Task: estimate the DFT (PBEsol) result for the neutral H interstitial (H_i) in alpha-cristobalite silicon dioxide (No. 92) (24 atoms/cell).
Answer: maximum host-atom displacement 0.045 Å

Q: What does DFT (PBE) give for Bi on the Si site (BiSi) (site 4 of 4) in Ti3IrSi4 (No. 6) (with 12.5% bismuth)?
A: The density of states N(E) averaged over approximately E_F ± 0.4 eV is 0.611 states/eV per atom.

Task: estimate the r2SCAN+D3(BJ) result for Ga substituting for Hf in Mg2HfSiO6 (R3) (1 in 4).
Answer: net magnetic moment of the simulation cell (spin only) 1 μ_B and maximum spin magnetic moment on a single atom 0.095 μ_B

Q: What does PBE+D3(BJ) give for orthorhombic silicon(IV) sulfide?
A: The mean atomic volume is 24 Å³/atom.
As measured, SiS2 (Ibam) has a volume of 24.96 Å³/atom (diffraction).

Q: What does DFT (PBEsol) give for the (001) surface of ZrTiO4 (P2/c) (10.2 Å film)?
A: The CBM depth below vacuum is 3.9 eV.

Q: What does DFT (PBE) give for a neutral S vacancy (VS) (next to 2 Hf and 1 Zr) in a sheet of ordered Hf0.5Zr0.5S2 (36 atoms/cell) (remark: doubtful)?
A: The net magnetic moment of the simulation cell (spin only) is 0.201 μ_B and the maximum spin magnetic moment on a single atom is 0.040 μ_B.

Q: What does DFT (PBE) give for the (100) surface of Nb2GeSe (Imm2) (6.9 Å film)?
A: The ⟨d_NN⟩ is 2.572 Å, the slab thickness d between the centres of the outermost atoms is 5.692 Å and the shortest interatomic contact is 2.465 Å.

Q: What does GLLB-SC give for a (11-20)-oriented surface of Rb2PdC2 (No. 164) (film 10.7 angstroms in thickness)?
A: The computed energy band gap is 3.3 eV.
In the lab, Rb2PdC2 (P-3m1) shows an optical gap of 2.77 eV (at the absorption edge's inflection point, at an unstated temperature, by diffuse reflectance, on a powder).

Q: What does DFT (r2SCAN) give for the (100) surface of Nb2CN (Imm2) (7.5 Å film)?
A: The WF is 4.0 eV.

Task: estimate the DFT (PBE) result for a (1 1 0)-oriented surface of β-YDS (film 10.7 angstroms in thickness) (remark: doubtful: it includes the strain energy of another functional's geometry).
Answer: surface energy per unit area 0.9 J/m²

Q: What does PBE+D3(BJ) give for a (1 1 0)-oriented surface of strontium boride (No. 221) (film 5.9 angstroms in thickness)?
A: The computed energy band gap is 0.0 eV.
Experimentally, bulk SrB6 (cubic hexaboride, Pm-3m) has a band gap of 1.15 eV (single crystal, ARPES).

Q: What does rev-vdW-DF2 give for ordered Si0.5Sn0.25Ge0.25 (No. 115)?
A: The bulk modulus is 61 GPa.